Simulation summary

| crystal | space group | case | method | remark | result | measured |
|---|---|---|---|---|---|---|
| PbGe | #164 | - | PET-MAD-S 1.6 (machine-learned potential) | without LO-TO splitting | highest zone-center phonon frequency 272 cm⁻¹ | - |
| yttrium orthotantalate | #115 | - | PBEsol | - | hole mass (harmonic mean over directions) 1.335 m_e | - |
| barium titanium oxide | #221 | lattice parameters set to PbTiO₃ values | r2SCAN0 | - | calculated band gap 4.33 eV | unstrained BaTiO3 (Pm-3m): band gap 3.41 eV (thermal gap from high-temperature equilibrium conductivity (above 600 C), conductivity minimum vs PO2) |
| In₂CuCoLi₄ | #160 | - | PBEsol | - | density of states within about 0.2 eV of the Fermi level 0.530 states/eV per atom; spin polarisation near the Fermi level -16.03 %; largest spin moment on one atom 0.302 μB | - |
| AlSc₅N₆ | #157 | - | WC | doubtful: it includes the strain energy of another functional's geometry | formation energy -2.04 eV per atom | - |
| GeSi₃O₈ | #5 | +1% biaxial strain parallel to (100) | rigid-ion Morse (force field) | - | volume 14.8 Å³ per atom | - |
| In₃AlAs₄ | #215 | - | r2SCAN | - | mean electron effective mass 0.03 electron masses | - |
| Janus SnSSe | #156 | - | optB88-vdW | - | calculated band gap 0.61 eV | SnSSe (alloy, P-3m1): band gap 1.59 eV (nanostructure, diffuse reflectance) |
| TiAgCo₂ | #187 | - | SevenNet-0 (machine-learned potential) | - | bulk modulus 139 GPa | - |
| FeCoPtNi | Pmmm | - | PET-OMat-S (machine-learned potential) | - | shear modulus (Hill average) 96.29 GPa; Young's modulus (Hill average) 244.9 GPa | - |
| Mo₃WN₄ | #12 | +2.4% biaxial strain parallel to (100) | r2SCAN | doubtful | energy relative to the unstrained cell 21.94 meV/atom | - |
| PdTe2 | P-3m1 | at 1.5 GPa | PBE | - | volume 24.5 Å³ per atom | PdTe2 (P-3m1) at ambient pressure: volume 23.90 Å³/atom (113 K, diffraction) |
| PbAl₂SrO₆ | #123 | - | MACE-MPA-0 (machine-learned potential) | - | shear modulus (Hill average) 59.35 GPa; Young's modulus (Hill average) 154.4 GPa; elastic constant C11 184.9 GPa; elastic constant C12 108.0 GPa; elastic constant C13 91.31 GPa; elastic constant C33 209.8 GPa | - |
| VW₂Ti₃N₆ | #38 | - | LDA | - | density of states within about 0.4 eV of the Fermi level 0.410 states/eV per atom | - |
| GaCuOTe | #160 | P = 2 GPa | LDA | - | density 7.668 g/cm³; mean distance to the nearest neighbour 2.287 Å; mean distance from the Cu site to its 12 nearest neighbours 2.819 Å | - |
| BaAg2As2 | I4/mmm | +1.5% uniaxial strain along [100] | PBEsol | - | volume 22.8 Å³ per atom | unstrained BaAg2As2 (I4/mmm): volume 23.02 Å³/atom (295 K, diffraction) |